| formula | space group | case | lab value | method | remark | calculated band gap [eV] |
|---|---|---|---|---|---|---|
| Ca3Ga3TaSi2O14 | P321 | - | - | rVV10 | - | 3.8 |
| Hg<sub>3</sub>AsS<sub>4</sub>Br | P6<sub>3</sub>mc | single point on the r2SCAN geometry | band gap = 2.43 eV (optical absorption) | B3LYP | it relaxed far from the starting structure | 2.7 |
| pyrite-type MnTe2 | Pa-3 | - | - | revPBE | - | 0.0 |
| Al2W3O12 | Pbcn | - | - | HSE06+D3 | D3 may have made this false | 6.3 |